Simulation summary

La2Au6SnSiAl2 [C2/m] by r²SCAN (remark: doubtful: it includes the strain energy of another functional's geometry) => formation enthalpy -0.59 eV atom⁻¹
Ti2NbAl8 [Cm] by r²SCAN+rVV10 (remark: doubtful: it includes the strain energy of another functional's geometry) => formation enthalpy -0.39 eV atom⁻¹
SrSnS2 [P21/c] by rSCAN (remark: doubtful: it includes the strain energy of another functional's geometry) => formation enthalpy -1.48 eV atom⁻¹
zinc blende titanium carbide [F-43m, No. 216] by r²SCAN+rVV10 (remark: doubtful: it includes the strain energy of another functional's geometry) => formation enthalpy -0.35 eV atom⁻¹; vs observed: TiC (Fm-3m): formation enthalpy = -184.1 kJ/mol (298.15 K, oxygen bomb calorimetry)
alpha-SnO [P4/nmm] by LDA => formation enthalpy -1.51 eV atom⁻¹; vs observed: formation enthalpy = -285.8 kJ/mol (298 K, Barin thermochemical tables)
titanium dioxide [P6222, No. 180] by PBEsol => formation enthalpy -3.03 eV atom⁻¹; vs observed: TiO2 (phase not stated): formation enthalpy = -938.7 kJ/mol (298 K)
CuAg2TaS2Te2 [Cmm2] by LDA => formation enthalpy -0.39 eV atom⁻¹
Cu3Ni [Pm-3m, No. 221] by WC (remark: doubtful: it includes the strain energy of another functional's geometry) => formation enthalpy 0.02 eV atom⁻¹
WGeSi [I4mm, No. 107] by PET-OMat-S (machine-learned potential) => formation enthalpy -0.10 eV atom⁻¹
CrNb2CN2 [Immm, No. 71] by SevenNet-l3i5 (machine-learned potential) => formation enthalpy -0.55 eV atom⁻¹
Cd2Sn3O8 [C2/m, No. 12] by PBEsol (remark: doubtful: it includes the strain energy of another functional's geometry) => formation enthalpy -1.53 eV atom⁻¹
Mg3Cd2ZnSe6 [Cm, No. 8] by LAK (remark: doubtful: it includes the strain energy of another functional's geometry) => formation enthalpy -1.12 eV atom⁻¹
Sn3Si3Ge2 [P1, No. 1] by SevenNet-0 (machine-learned potential) => formation enthalpy 0.23 eV atom⁻¹
Ir2PtNiSi4 [Pm, No. 6] by PBE => formation enthalpy -0.66 eV atom⁻¹
Mg3CdH6F2 [Amm2, No. 38] by PBE+D3(BJ) (remark: doubtful: it includes the strain energy of another functional's geometry) => formation enthalpy -0.77 eV atom⁻¹
HfZr2Ti2N5 [C2/m, No. 12] by WC (remark: doubtful: it includes the strain energy of another functional's geometry) => formation enthalpy -1.89 eV atom⁻¹
La3YN4 [Pm-3m] by r²SCAN => formation enthalpy -1.64 eV atom⁻¹
Cd4MgZnSe2Te4 [P3m1, No. 156] by PET-OMAD-S (machine-learned potential) => formation enthalpy -0.53 eV atom⁻¹
K4HfCS6 [Imm2, No. 44] by optB86b-vdW (remark: doubtful: it includes the strain energy of another functional's geometry) => formation enthalpy -1.08 eV atom⁻¹
niobium diselenide [R-3m, No. 166], sheet, 1L nanosheet by SevenNet-0 (machine-learned potential) (remark: doubtful: it includes the strain energy of another functional's geometry) => formation enthalpy -0.80 eV atom⁻¹
RuFeCl6 [R3], sheet, 1 layer by SevenNet-l3i5 (machine-learned potential) (remark: doubtful: it includes the strain energy of another functional's geometry) => formation enthalpy -0.67 eV atom⁻¹
WMoAs2I2, sheet by LDA => formation enthalpy -0.06 eV atom⁻¹
Ga2AlAs2Sb [Pmn21, No. 31] by PBEsol => formation enthalpy -0.26 eV atom⁻¹
gold(I) sulfate [Fddd, No. 70], sheet, 1L nanosheet by MACE-MPA-0+D3(BJ) (machine-learned potential) => formation enthalpy -0.71 eV atom⁻¹